Calculated properties

Rh3Ag2Sb [P-3m1, no. 164], biaxially strained by -2.4% in the (0001) plane by DFT (r2SCAN) -> lattice parameter a 4.362 Å, lattice parameter c 5.594 Å, ρ_calc 11.64 g/cm^3, average distance from each atom to its closest neighbor 2.647 Å, shortest Ag nearest-neighbour distance 2.644 Å, maximum distance from Ag to its first-shell neighbors 3.209 Å
AlB4N5 [R3m, no. 160], at 5 GPa by DFT (r2SCAN) -> lattice parameter a 2.658 Å, lattice parameter c 32.72 Å, ρ_calc 3.491 g/cm^3, average distance from each atom to its closest neighbor 1.563 Å, shortest B nearest-neighbour distance 1.521 Å, maximum distance from B to its first-shell neighbors 1.623 Å
body-centered cubic Na by DFT (r2SCAN) -> lattice parameter a 4.225 Å, ρ_calc 1.012 g/cm^3, average distance from each atom to its closest neighbor 3.659 Å, shortest Na nearest-neighbour distance 3.659 Å, maximum distance from Na to its first-shell neighbors 3.659 Å [measured: a = 4.28 Å (bcc, 298 K), density = 0.9712 g/cm³ (298 K)]
PtSnSeS2 [C2/m, no. 12], biaxially strained by -0.75% in the (010) plane by r2SCAN+rVV10 -> lattice parameter a 14.97 Å, b-axis lattice constant 3.647 Å, lattice parameter c 9.519 Å, ρ_calc 6.256 g/cm^3, average distance from each atom to its closest neighbor 2.388 Å, shortest S nearest-neighbour distance 2.345 Å
InGa3N4 [Pmm2, no. 25], at 16 GPa by DFT (r2SCAN) -> lattice parameter a 3.178 Å, b-axis lattice constant 6.408 Å, lattice parameter c 4.510 Å, ρ_calc 6.870 g/cm^3, average distance from each atom to its closest neighbor 1.927 Å, shortest Ga nearest-neighbour distance 1.898 Å
TiW2 [P-3m1] by DFT (r2SCAN) -> lattice parameter a 4.458 Å, lattice parameter c 2.776 Å, ρ_calc 14.44 g/cm^3, average distance from each atom to its closest neighbor 2.719 Å, minimum distance from W to any other atom 2.702 Å
LaPdMnGe2 [I-4m2, no. 119] by DFT (r2SCAN) -> lattice parameter a 4.283 Å, lattice parameter c 10.66 Å, ρ_calc 7.565 g/cm^3, average distance from each atom to its closest neighbor 2.695 Å, shortest Mn nearest-neighbour distance 2.557 Å, maximum distance from Mn to its first-shell neighbors 2.557 Å
ICl3 [P-1], at 6 GPa by HSE06+D3 -> lattice parameter a 5.051 Å, b-axis lattice constant 5.309 Å, lattice parameter c 7.846 Å, ρ_calc 4.039 g/cm^3, average distance from each atom to its closest neighbor 2.395 Å, shortest I nearest-neighbour distance 2.308 Å [measured: ICl3 (P-1): a = 5.48 Å (X-ray diffraction, on the paper's own axes); ICl3 (P-1) at ambient pressure: density = 3117 kg/m³ (288 K)]
InAlS3 [R3c, no. 161], -4.5% axial strain in the [0001] direction by DFT (r2SCAN) -> lattice parameter a 6.391 Å, lattice parameter c 16.16 Å, ρ_calc 4.149 g/cm^3, average distance from each atom to its closest neighbor 2.415 Å, shortest Al nearest-neighbour distance 2.387 Å, maximum distance from Al to its first-shell neighbors 2.475 Å
NaLi2BiI6 [R3], +1.5% biaxial strain in the (0001) plane by DFT (r2SCAN) -> lattice parameter a 7.804 Å, lattice parameter c 20.91 Å, ρ_calc 4.549 g/cm^3, average distance from each atom to its closest neighbor 3.022 Å, shortest I nearest-neighbour distance 2.967 Å, maximum distance from I to its first-shell neighbors 3.285 Å
SnSi7 [I-42m], -3% biaxial strain in the (001) plane by DFT (r2SCAN) -> lattice parameter a 5.410 Å, lattice parameter c 11.38 Å, ρ_calc 3.143 g/cm^3, average distance from each atom to its closest neighbor 2.356 Å, shortest Sn nearest-neighbour distance 2.531 Å, maximum distance from Sn to its first-shell neighbors 2.531 Å
GaAl3AsSb3 [R3m, no. 160], -1.5% axial strain in the [1-100] direction by DFT (r2SCAN) -> lattice parameter a 4.232 Å, lattice parameter c 41.99 Å, ρ_calc 4.476 g/cm^3, average distance from each atom to its closest neighbor 2.575 Å, shortest Ga nearest-neighbour distance 2.617 Å, maximum distance from Ga to its first-shell neighbors 2.645 Å
Y2RuNi [P4/mmm, no. 123] by DFT (r2SCAN) -> lattice parameter a 3.401 Å, lattice parameter c 6.694 Å, ρ_calc 7.239 g/cm^3, average distance from each atom to its closest neighbor 2.927 Å, average bond length from Ru to its 8 closest atoms 2.925 Å
InGa2AlSb4 [I-42m] by hybrid DFT (HSE06) -> lattice parameter a 6.245 Å, lattice parameter c 12.50 Å, ρ_calc 5.233 g/cm^3, average distance from each atom to its closest neighbor 2.686 Å
In2Ga2PSb3 [Cm, no. 8], at 1.5 GPa by DFT (r2SCAN) -> lattice parameter a 14.35 Å, b-axis lattice constant 4.332 Å, lattice parameter c 7.505 Å, ρ_calc 5.533 g/cm^3, average distance from each atom to its closest neighbor 2.543 Å, shortest Ga nearest-neighbour distance 2.355 Å
MnFe2 [Cmcm, no. 63], biaxially strained by -1.2% in the (100) plane by DFT (r2SCAN) -> lattice parameter a 2.467 Å, b-axis lattice constant 12.55 Å, lattice parameter c 3.824 Å, ρ_calc 9.346 g/cm^3, average distance from each atom to its closest neighbor 2.372 Å, shortest Mn nearest-neighbour distance 2.371 Å
Ba2ZrSnO6 [P4/mmm, no. 123] by hybrid DFT (HSE06) -> lattice parameter a 4.168 Å, lattice parameter c 8.272 Å, ρ_calc 6.708 g/cm^3, average distance from each atom to its closest neighbor 2.237 Å
SrCuO6I [P312, no. 149], +0.75% axial strain in the [1-100] direction by hybrid DFT (HSE06) -> lattice parameter a 5.129 Å, lattice parameter c 5.399 Å, ρ_calc 5.076 g/cm^3, average distance from each atom to its closest neighbor 1.957 Å, shortest Sr nearest-neighbour distance 2.530 Å, maximum distance from Sr to its first-shell neighbors 2.532 Å
SrSnTe2 [R-3m, no. 166] by DFT-PBEsol -> lattice parameter a 4.564 Å, lattice parameter c 22.66 Å, ρ_calc 5.625 g/cm^3, average distance from each atom to its closest neighbor 3.216 Å
AgAuSn8 [C222], +2% biaxial strain in the (100) plane by DFT (r2SCAN) -> lattice parameter a 6.365 Å, b-axis lattice constant 12.39 Å, lattice parameter c 6.642 Å, ρ_calc 7.951 g/cm^3, average distance from each atom to its closest neighbor 2.904 Å, shortest Au nearest-neighbour distance 2.896 Å
α-YC2, biaxially strained by -1% in the (001) plane by DFT (r2SCAN) -> lattice parameter a 3.640 Å, lattice parameter c 6.191 Å, ρ_calc 4.573 g/cm^3, average distance from each atom to its closest neighbor 1.678 Å, shortest C nearest-neighbour distance 1.293 Å, maximum distance from C to its first-shell neighbors 1.293 Å [measured: unstrained YC2 (CaC2 type, I4/mmm): a = 3.661, c = 6.173 Å; unstrained YC2 (I4/mmm): density = 4.58 g/cm³ (X-ray density)]
BaPbO3 [R-3, no. 148] by DFT (r2SCAN) -> lattice parameter a 5.929 Å, lattice parameter c 17.23 Å, ρ_calc 7.456 g/cm^3, average distance from each atom to its closest neighbor 2.262 Å [measured: BaPbO3 (perovskite type): density = 8.352 g/cm³ (X-ray cell volume)]
Mo2GeSi3 [Amm2, no. 38] by DFT (r2SCAN) -> lattice parameter a 4.571 Å, b-axis lattice constant 4.572 Å, lattice parameter c 7.910 Å, ρ_calc 7.008 g/cm^3, average distance from each atom to its closest neighbor 2.598 Å
Cd2Zn3S2Se3 [Imm2], -1.5% uniaxial strain along [010] by DFT (r2SCAN) -> lattice parameter a 4.029 Å, b-axis lattice constant 3.988 Å, lattice parameter c 29.27 Å, ρ_calc 5.098 g/cm^3, average distance from each atom to its closest neighbor 2.459 Å, shortest S nearest-neighbour distance 2.365 Å
Ba2CoAuN [P4/mmm, no. 123], at 3 GPa by DFT (r2SCAN) -> lattice parameter a 5.653 Å, lattice parameter c 3.504 Å, ρ_calc 8.073 g/cm^3, average distance from each atom to its closest neighbor 2.497 Å, shortest Co nearest-neighbour distance 1.752 Å, maximum distance from Co to its first-shell neighbors 1.752 Å
MgCdO2 [R3m, no. 160], at 2 GPa by DFT (r2SCAN) -> lattice parameter a 3.347 Å, lattice parameter c 16.96 Å, ρ_calc 5.109 g/cm^3, average distance from each atom to its closest neighbor 2.010 Å, shortest Mg nearest-neighbour distance 1.933 Å, maximum distance from Mg to its first-shell neighbors 2.017 Å
Au2BrI [P42cm, no. 101] by r2SCAN+D3(BJ) -> lattice parameter a 4.243 Å, lattice parameter c 13.29 Å, ρ_calc 8.343 g/cm^3, average distance from each atom to its closest neighbor 2.524 Å
CaV2O6 [C2/m, no. 12] by DFT (r2SCAN) -> lattice parameter a 10.12 Å, b-axis lattice constant 3.642 Å, lattice parameter c 7.140 Å, ρ_calc 3.090 g/cm^3, average distance from each atom to its closest neighbor 1.781 Å, conventional-cell β 103.6 deg [measured: a = 10.049, b = 3.671, c = 7.033 Å (powder XRD, on the paper's own axes)]
ZrSn2S2Se4 [C2/m] by r2SCAN+rVV10 -> lattice parameter a 14.15 Å, b-axis lattice constant 3.757 Å, lattice parameter c 8.851 Å, ρ_calc 5.173 g/cm^3, average distance from each atom to its closest neighbor 2.641 Å, conventional-cell β 104.8 deg
ZnGaPS [R3m, no. 160] by DFT (r2SCAN) -> lattice parameter a 3.834 Å, lattice parameter c 18.83 Å, ρ_calc 4.118 g/cm^3, average distance from each atom to its closest neighbor 2.340 Å
Ga2AlP3 [I-4m2, no. 119], at 6 GPa by DFT (r2SCAN) -> lattice parameter a 3.785 Å, lattice parameter c 16.04 Å, ρ_calc 3.750 g/cm^3, average distance from each atom to its closest neighbor 2.316 Å, shortest Al nearest-neighbour distance 2.317 Å, maximum distance from Al to its first-shell neighbors 2.317 Å
TaVSi2As2 [P4mm, no. 99] by DFT (r2SCAN) -> lattice parameter a 3.446 Å, lattice parameter c 7.671 Å, ρ_calc 7.984 g/cm^3, average distance from each atom to its closest neighbor 2.559 Å